Calculations on a substitutional beryllium impurity at the boron site (Be_B) in Ba₃In(BO₃)₃ (R-3, no. 148) with derived from HSE06, and from the study of a defect (r2SCAN, against HSE06's band edges) yield a distance of the dopant's acceptor level from the nearer band edge of 1.32 eV. With HSE06, we obtain for Pb₈Zr₅Ti₃O₂₄ (Pm, no. 6) a calculated band gap with spin-orbit coupling of 3.35 eV, a density of 7.87 g/cm³ and an energy above competing phases of 44 meV/atom. With the study of adsorption in HSE06+D4 (starting from r2SCAN's structures), we obtain for the (010) surface of alpha-Mg2V2O7 (P21/c) an adsorption energy of OH by HSE06+D4 of 2.30 eV. With HSE06, we obtain for Ca₂SiS₄ (P2₁/m, no. 11) a calculated band gap of 3.5 eV. Calculations on RbKLi2O2 (Pcca) with r2SCAN+rVV10 yield a formation energy of -1.6 eV per atom. With r2SCAN, we obtain for Ce₂MgZr₅N₁₀ (Cm, no. 8) a calculated least direct gap of 0.78 eV. With r2SCAN+rVV10, we obtain for ε-Ag₃Sn (Pmmn, no. 59) a formation energy of 0.0 eV per atom. In experiments on it, the formation enthalpy is -18.76 kJ/mol (298.15 K, solid-state EMF at 327-427 K). With HSE06, we obtain for LiFePO₄ (Pnma, no. 62) a formation energy of -2.3 eV per atom. Experimentally, it has a formation enthalpy of -1616 kJ/mol (high-temperature drop calorimetry). Calculations on BaLaF₅ (C2/c, no. 15) with r2SCAN+U yield a calculated least direct gap of 7.51 eV. Calculations on ordered Mg₀.₇₅Zn₀.₂₅O (Cm, no. 8) with r2SCAN yield a shear modulus of 48 GPa and a Young's modulus of 128 GPa. With r2SCAN, we obtain for Li₃Nb₂VO₆ (Cmcm, no. 63) a formation energy of -2.6 eV per atom. Calculations on the (21-31) surface of Ta2MnAl3 (R-3m) with r2SCAN yield a surface energy of 2.3 J/m².